Computed values

DFT-PBE predicts that inverse perovskite Ba₃PbO has a net magnetic moment of 0.00 μB per atom.

HSEsol predicts that Na2ThS3 (C2/c) has a calculated band gap of 3.36 eV.

DFT-HSE06 predicts that NaFe(SeO3)2 (P21/c) has a calculated band gap of 3.18 eV.

DFT-r2SCAN predicts that ZnCr2S4 (Imma) has a volume of 17.9 Å³ per atom. As measured, ZnCr2S4 (Fd-3m) has a volume of 17.78 Å³/atom (diffraction).